{"formula": "TaW₂ReSe₈", "sg": "Pmm2, #25", "xc": "GGA-PBE", "remark": "doubtful", "largest single-site spin moment (m_max) [μ_B]": 0.000}
{"formula": "Ho2Fe4Co13", "sg": "R3m", "xc": "GGA-PBE", "ΔEf [eV per atom]": -0.11}
{"formula": "fcc Cu", "observed": "a = 3.61 Å (fcc, 298 K), density = 8960 kg/m³, or 8.96 g/cm³ (at STP)", "xc": "GGA-PBE", "unit cell dimension a [Å]": 3.640, "crystal density [g/cm3]": 8.754, "average nearest-neighbour interatomic distance [Å]": 2.574}
{"formula": "ZnSnO3", "sg": "C2/m", "xc": "MACE-MPA-0 (machine-learned potential)", "mean atomic volume [Å³/atom]": 12.8}
{"formula": "BaSrHfTiO₆", "sg": "Pmmm, #47", "case": "-1.5% uniaxial strain along [001]", "xc": "GGA-PBE", "mean atomic volume [Å³/atom]": 13.6}
{"formula": "CuPt-ordered GaAlAs2", "sg": "R3m", "case": "at 1.5 GPa", "xc": "MACE-MPA-0 (machine-learned potential)", "frequency of the lowest Γ-point optical mode (negative values denote imaginary frequencies) [cm^-1]": 71.28}
{"formula": "YSc₂InN₄", "sg": "I4/mmm, #139", "xc": "SevenNet-0 (machine-learned potential)", "mean atomic volume [Å³/atom]": 12.8}
{"formula": "Bi₂Sb₂P₃I₃", "sg": "Cm, #8", "xc": "PBE+D3(BJ)", "unit cell dimension a [Å]": 21.79, "b-axis length [Å]": 3.889, "lattice parameter c [Å]": 7.217, "crystal density [g/cm3]": 6.205, "average nearest-neighbour interatomic distance [Å]": 2.718, "conventional-cell β [degrees]": 96.62}
{"formula": "Sn2SSe3", "sg": "P2/m", "case": "+1.2% biaxial strain in the (001) plane", "xc": "HSE06@PBE", "remark": "doubtful", "calculated direct band gap [eV]": 1.366}
{"formula": "CdPO3", "sg": "R3", "case": "+2.4% uniaxial strain along [0001], other dimensions held", "xc": "GGA-PBEsol", "average nearest-neighbour interatomic distance [Å]": 1.693, "shortest center-to-vertex distance in the O coordination polyhedron [Å]": 1.494, "longest center-to-vertex distance in the O coordination polyhedron [Å]": 1.620}
{"formula": "TaNbN₂", "sg": "P6̄m2, #187", "case": "+2% uniaxial strain along [0001], other dimensions held", "xc": "WC", "calculated energy band gap [eV]": 0.00}
{"formula": "Mo₃AgS₃", "sg": "P6₃/m, #176", "xc": "PET-MAD-S 1.6 (machine-learned potential)", "ΔEf [eV per atom]": -0.53}
{"formula": "Mg₄SSeTe₂", "sg": "P3m1, #156", "xc": "MACE-MPA-0 (machine-learned potential)", "compression modulus [GPa]": 44}
{"formula": "NaMgHBr₂", "sg": "Pmmm, #47", "case": "at 1 GPa", "xc": "r2SCAN meta-GGA", "calculated energy band gap [eV]": 4.51}
{"formula": "NaSnP", "sg": "P63mc", "case": "+3% biaxial strain in the (10-10) plane, other dimensions held", "xc": "HSE06 hybrid DFT", "calculated direct band gap [eV]": 1.380}
{"formula": "VPtTe₄", "sg": "P2/m, #10", "case": "-1% biaxial strain in the (001) plane", "xc": "PBE+D3(BJ)", "total magnetic moment per atom [μB per atom]": 0.27}
{"formula": "InBGaAl₂As₅", "sg": "R3m, #160", "xc": "GGA-PBEsol", "mean atomic volume [Å³/atom]": 22.0}
{"formula": "ZrTiMn₄", "sg": "P3̄m1, #164", "xc": "GGA-PBE", "ΔEf [eV per atom]": -0.21}
{"formula": "Zn2SnO4", "sg": "Pbam", "case": "+0.5% biaxial strain in the (001) plane", "xc": "HSE06@PBE", "calculated direct band gap [eV]": 3.029}
{"formula": "defect chalcopyrite HgGa₂S₄", "case": "+0.5% biaxial strain in the (001) plane", "observed": "unstrained HgGa2S4 (I-4): band gap = 2.79 eV (indirect)", "xc": "HSE06@PBE", "calculated energy band gap [eV]": 2.67}
{"formula": "CrCuSeTe", "sg": "P3m1, #156", "case": "+1.6% uniaxial strain along [0001]", "xc": "r2SCAN meta-GGA", "calculated energy band gap [eV]": 0.00}
{"formula": "TaNb3O8", "sg": "Pmmm", "xc": "SevenNet-0 (machine-learned potential)", "mean atomic volume [Å³/atom]": 12.2}
{"formula": "LaScTa₂O₈", "sg": "Cm, #8", "case": "+1% biaxial strain in the (001) plane", "xc": "MACE-MPA-0 (machine-learned potential)", "mean atomic volume [Å³/atom]": 14.1}
{"formula": "WMoS₂Te₂", "sg": "P6̄m2, #187", "xc": "GGA-PBE", "remark": "doubtful: it includes the strain energy of another functional's geometry", "ΔEf [eV per atom]": -0.35}
{"formula": "WTeO₆", "sg": "P4mm, #99", "xc": "GGA-PBEsol", "remark": "doubtful", "average nearest-neighbour interatomic distance [Å]": 1.892}
{"formula": "RhCo₇", "sg": "C2/m, #12", "case": "-1% uniaxial strain along [001]", "xc": "PET-OMat-S (machine-learned potential)", "strain-induced change in total energy [meV per atom]": 0.866, "uniaxial stress (tension positive) [GPa]": -2.357}
{"formula": "PbHgSTe", "sg": "P4/mmm, #123", "xc": "PET-MAD-S 1.6 (machine-learned potential)", "ΔEf [eV per atom]": -0.33}
{"formula": "AgSbS₂", "sg": "R3m, #160", "xc": "PET-OMat-S (machine-learned potential)", "compression modulus [GPa]": 54}
{"formula": "TiMoN", "sg": "I4̄m2, #119", "xc": "PET-OMAD-S (machine-learned potential)", "mean atomic volume [Å³/atom]": 11.7}
{"formula": "Sn₂CGe", "sg": "P3m1, #156", "xc": "LDA+SOC", "remark": "doubtful: it includes the strain energy of another functional's geometry", "ΔEf [eV per atom]": 0.70}
{"formula": "K₂PdC₂", "sg": "P3̄m1, #164", "case": "on the lattice of Rb2PdC2", "observed": "K2PdC2 (P-3m1): optical gap = 2.55 eV (at the absorption edge's inflection point, at an unstated temperature, by diffuse reflectance, on a powder)", "xc": "GW (G0W0@LDA)", "calculated energy band gap [eV]": 1.81}
{"formula": "delta3-MoN", "case": "-1% biaxial strain in the (0001) plane", "observed": "unstrained MoN (P63mc): volume = 10.01 Å³/atom (diffraction)", "xc": "GGA-PBEsol", "mean atomic volume [Å³/atom]": 9.7}